DFT-r2SCAN predicts that V₅O₉ in C2/c, monoclinic has a cell volume per atom of 10.8 A^3/atom. As measured, V5O9 (P-1) has a volume of 10.00 Å³/atom (diffraction).
DFT-r2SCAN gives a neutral N vacancy in Li12Mg3Hf2Zr7N18 in C2/m a ΔM_tot per vacancy of 0.00 μB.
DFT-r2SCAN predicts that MgCu4Sn in F-43m has a formation energy from the elements of -0.12 eV atom⁻¹.
r2SCAN, averaged at 300 K, over all directions predicts that CaC₂-III has an average hole effective mass of 3.86 m_e.
DFT-r2SCAN gives NdCu2Si2 in I4/mmm a ρ of 6.64 g/cc, an E_hull (compound itself excluded from the hull) of -77 meV atom⁻¹ and a density of states at the Fermi level of 0.24 per eV per atom.
DFT-HSE06 gives PbCdBr4 in P2/c a calculated Eg^dir of 3.69 eV.
DFT-r2SCAN predicts that Rb4SiO4 in I-4 (no spin) has a formation energy from the elements of -2.09 eV atom⁻¹.
the study of a defect (r2SCAN+rVV10, against HSE06's band edges) predicts that Sb_Te in ordered Mg₀.₅Cd₀.₅Te in I4̄2d, tetragonal has a defect formation energy (DFE) with EF at the center of the band gap, under defect-favoring growth conditions of 0.92 eV.
DFT-HSE06 gives BeSe in P4₂/mnm, tetragonal a calculated Eg^dir of 4.29 eV, a calculated SOC-corrected band gap of 3.59 eV, a ρ of 4.08 g/cc and an E_hull (compound itself excluded from the hull) of 61 meV atom⁻¹. When BeSe (adamantine, F-43m) is measured, the band gap is 4.3 eV (300 K). When BeSe (sphalerite, F-43m) is measured, the density is 4.315 g/cm³. When BeSe (zincblende, F-43m) is measured, the smallest direct gap is 5.5 eV (direct gap at zone centre).
DFT-r2SCAN predicts that Zr₂CO(101) in I4₁/amd, tetragonal has a surface energy σ of 1.75 J/m².
DFT-r2SCAN gives Zr₈Ru₂N₅ in P4/mmm, tetragonal a formation energy from the elements of -1.49 eV atom⁻¹.
DFT-r2SCAN predicts that ZrSb₂ in P4/nmm, tetragonal has a cell volume per atom of 24.6 A^3/atom. As measured, ZrSb2 (Pnnm) has a volume of 24.13 Å³/atom (diffraction).
r2SCAN+rVV10 predicts that Ca₂Sn₅Te₈(001) in P4/mmm, tetragonal has a WF of 5.11 eV.
DFT-r2SCAN gives Sr₄SiTeSe in I2₁2₁2₁, orthorhombic a ρ of 4.25 g/cc, an E_hull (compound itself excluded from the hull) of 73 meV atom⁻¹ and a cohesive energy of 3.76 eV atom⁻¹.
DFT-r2SCAN predicts that Nb₃Rh₄Sb₄ in P4̄3m, cubic has a cell volume per atom of 21.2 A^3/atom.
DFT-r2SCAN gives YSbO₃ in P2₁/c, monoclinic a formation energy from the elements of -2.65 eV atom⁻¹.
r2SCAN+rVV10 gives Cd6Si2As5I5 in C2 a bulk modulus of 33 GPa.
DFT-r2SCAN predicts that MoPt2-type WPt₂(001) has a surface energy σ of 2.53 J/m².
DFT-r2SCAN predicts that PaV₃₁C₃₁H in C2/m, monoclinic has a ρ of 6.17 g/cc, an E_hull (compound itself excluded from the hull) of 105 meV atom⁻¹, a cohesive energy of 6.59 eV atom⁻¹ and a density of states at the Fermi level of 0.49 per eV per atom.
DFT-r2SCAN predicts that TiGe₂O₆ in C2, monoclinic has a bulk modulus of 24 GPa.
DFT-r2SCAN predicts that Tl2Mg12Cd4InAlSe18 in Pm has an E of 44 GPa.
spin-polarised G0W0@HSE06 predicts that spinel MnFe2O4 in Fd-3m (start: HSE06) has a separation between the conduction band edge and the lowest unoccupied d level in G₀W₀ starting from HSE06 of 0.00 eV.
DFT-r2SCAN gives Zr₆N in P3̄1m, trigonal a G of 57 GPa and an E of 145 GPa.
r2SCAN+U predicts that La2Cu2O5 in Pm has a cell volume per atom of 16.2 A^3/atom. Experimentally, La2Cu2O5 (Pbam) has a volume of 12.53 Å³/atom (diffraction).